First-principles data

magnesium metasilicate (C2/m) by SevenNet-0+D3(BJ) (machine-learned potential) => energy of formation -2.89 eV per atom [expt.: MgSiO3 (enstatite, Pbca): formation enthalpy -1545 kJ/mol, or -3.2019 eV/atom (298 K)]
hexagonal sodium bismuthide(0001) (P63/mmc), 19.3 Å film by DFT (PBEsol) (remark: doubtful: the gap is so narrow that the bands may be crossed or inverted) => calculated smallest direct gap 0.031 eV [expt.: Na3Bi (P63/mmc): band gap 0.3 eV (film, 2 layers, 5 K, scanning tunnelling spectroscopy)]
W2GeSi3(110) (P4mm), 6.9 Å film by rev-vdW-DF2 (remark: doubtful: it includes the strain energy of another functional's geometry) => surface energy 2.38 J/m²
zinc-blende GaAs (F-43m), (110) surface, 8.0 Å film by hybrid DFT (HSE06) => electron affinity 3.69 eV [expt.: electron affinity 4.07 eV (single crystal, (110) face, photoelectric threshold minus gap)]
KRbAu2 (Fm-3m), (110) surface, 8.7 Å film by PBE+D3 => ionization potential 3.00 eV
AlHfZrNbO8 (I-4) by DFT (r2SCAN) => energy of formation -3.47 eV per atom
TaNbAsP(010) (Imm2), 5.1 Å film by SevenNet-l3i5 (machine-learned potential) => surface energy 2.15 J/m²
aluminum nitride, (0001)-oriented slab, about 15 Å thick by DFT (PBE) => lattice constant a 3.316 Å, mean distance to the nearest neighbour 1.915 Å, height between the outermost atoms 12.63 Å